We ran r²SCAN on the (110) surface of Ti5Ru4Zn (P4/mmm) (8.6 Å film) and found that its mean distance to the nearest neighbour is 2.570 Å, its distance between the film's outermost nuclei is 6.636 Å and its shortest distance between two atoms is 2.475 Å.

When orthorhombic AlAu4 (Cmmm) is calculated with r²SCAN, the energy of formation is -0.2 eV/atom.

When the (110) surface plane of tetragonal ordered Sc0.5In0.25Al0.25N (P4mm) (6.7 Å thick film) is calculated with r²SCAN+D3(BJ), the ionization energy is 3.9 eV.

We ran PBEsol on triclinic Y25Sb5Se18Cl2 (P1) (middle one of the dopant pairs) and found that its density of states within about 0.4 eV of the Fermi level is 0.488 states/eV per atom.

We ran mBEEF on the point defect Mo_{V} in cubic Pd3V (Pm-3m) (25% Mo doping) (remark: doubtful: the average over energy may be far from the value at the Fermi level itself, and can even change the other way) and found that its density of states within about 0.4 eV of the Fermi level is 0.820 states/eV per atom and its spin polarisation near the Fermi level is 64.04 %.

We ran r²SCAN on the neutral point defect N_{Ga} (site 1 of 3) in monoclinic Al3Ga3NAs5 (Pm) (24 atoms per supercell) and found that its mean outward shift of the defect site's first shell of neighbours is -0.243 Å and its largest shift of a host atom is 0.299 Å.

We ran r²SCAN on the (010) surface plane of orthorhombic Cu5Ag (Amm2) (5.3 Å thick film) and found that its computed band gap is 0.0 eV.

Experiment gives FeSrO3 (Pm-3m) a bulk modulus of 146 GPa. We ran PBEsol on cubic perovskite FeSrO3 and found that its bulk modulus is 168 GPa.

We ran SCAN+rVV10 on the point defect Pb_{Mg} in hexagonal Al2Pt3Mg3 (P6_3/mcm) (1 out of 12) (remark: doubtful: it includes the strain energy of another functional's geometry) and found that its substitution energy is 1.3 eV.

We ran LDA on orthorhombic ordered Ni5AlSe0.5S1.5 (Amm2) (remark: doubtful: it includes the strain energy of another functional's geometry) and found that its energy of mixing from Ni5AlSe2 and Ni5AlS2 in the I4/mmm structure is -1.412 meV/atom.

We ran HSE06 on the (001) surface plane of T-NbYO4 (13.6 Å thick film) and found that its electron affinity is 2.9 eV.

In experiments on AlAu2 (phase not stated), the formation enthalpy is -25 kcal/mol (298 K). When orthorhombic AlAu2 (Pnma) is calculated with r²SCAN, the energy of formation is -0.3 eV/atom.

We ran r²SCAN on the neutral point defect V_{Zn} (next to 3 Pd and 9 Zn) in hexagonal Zn5Pd (P-62m) (36 atoms per supercell) and found that its density of states within about 0.4 eV of the Fermi level is 0.268 states/eV per atom.

We ran HSE12s on the (11-20) surface plane of rhombohedral AlZnAsSe (R3m) (6.0 Å thick film) and found that its electron affinity is 4.3 eV.

We ran HSEsol on the (100) surface plane of tetragonal RuRb2Cl5Br (I4mm) (14.1 Å thick film) and found that its net moment is 0.2 μB/atom.

When the (10-10) surface plane of trigonal Al2GaP3 (P31m) (17.3 Å thick film) is calculated with HSE06, the surface energy is 0.8 J/m2.

We ran r²SCAN on the neutral point defect Nb_{Mo} (site 3 of 6) in orthorhombic Mo14NbTi (Cmmm) (32 atoms per supercell) and found that its density of states within about 0.4 eV of the Fermi level is 0.525 states/eV per atom.

When the neutral point defect H_{i} in orthorhombic FeCrCoO4 (Imma) (28 atoms per supercell) is calculated with r²SCAN (remark: not the ground state), the density of states within about 0.4 eV of the Fermi level is 0.133 states/eV per atom, the spin polarisation near the Fermi level is -39.41 %, the net spin moment of the cell is 43 μB and the largest spin moment on one atom is 3.841 μB.

We ran r²SCAN+D3(BJ) on VPtS4 (C2/m) and found that its net moment is 0.2 μB/atom.

When rhombohedral InZnPd4Sc2 (R-3m) is calculated with HSE06, the density of states within about 0.4 eV of the Fermi level is 0.417 states/eV per atom.

We ran HSEsol on the (100) surface plane of monoclinic Pd7Pt3 (C2/m) (6.9 Å thick film) and found that its computed band gap is 0.0 eV.

When the (111) surface plane of cubic Ga2Sc6N (Fm-3m) (20.1 Å thick film) is calculated with HSE06 (remark: doubtful: it includes the strain energy of another functional's geometry), the surface energy is 1.3 J/m2.

When a neutral H vacancy in RbGaPH (P3m1) (36-atom cell, from the pure elements) is calculated with r²SCAN+D3(BJ)-ATM, the defect formation energy is 0.9 eV.

When a sheet of In2Sb4Te9 (Cm) (2 layers) is calculated with rev-vdW-DF2 (remark: doubtful: the gap is so narrow that the bands may be inverted), the mean electron mass is 0.28 m_e.

When monoclinic Sn3HfS2Se6 (P2/m) is calculated with r²SCAN+D3(BJ), the lattice constant a is 6.557 Å, the lattice constant b is 3.761 Å and the lattice constant c is 12.34 Å.

When the point defect Ga_{Si} (site 2 of 2) in orthorhombic MoSi3C4 (Pmm2) (8.33% Ga doping) is calculated with HSE06, the density of states within about 0.4 eV of the Fermi level is 0.189 states/eV per atom.

We ran PBEsol on a slab cut parallel to the (100) plane of CaRbSb (approx. thickness 11 Å, Ba instead of the outermost Ca) and found that its computed smallest direct gap is 1.027 eV.

We ran mBJ on the point defect P_{Se} (site 2 of 6) in monoclinic Zn2CdMg3Se6 (Cm) (1 out of 18) (remark: doubtful) and found that its computed widest gap near the Fermi level is 1.827 eV and its computed gap between filled and empty levels is 0.866 eV.

We ran r²SCAN on monoclinic Pb3Si3C4Ge2 (Cm) and found that its mean distance from Pb to its 4 nearest neighbours is 2.587 Å.

We ran OFR2 on the (100) surface plane of tetragonal Cu2YSi2 (I4/mmm) (7.9 Å thick film) and found that its density of states within about 0.2 eV of the Fermi level is 0.432 states/eV per atom.

When the (100) surface plane of monoclinic AgBS2 (P2_1) (13.0 Å thick film) is calculated with PBEsol, the ionization energy is 5.7 eV.

We ran mBEEF on the neutral point defect Y_{Sn} in tetragonal SnPd5Y (P4/mmm) (28-atom cell, μi = μi(pure element)) (remark: doubtful: it includes the strain energy of another functional's geometry) and found that its defect formation energy is 0.8 eV.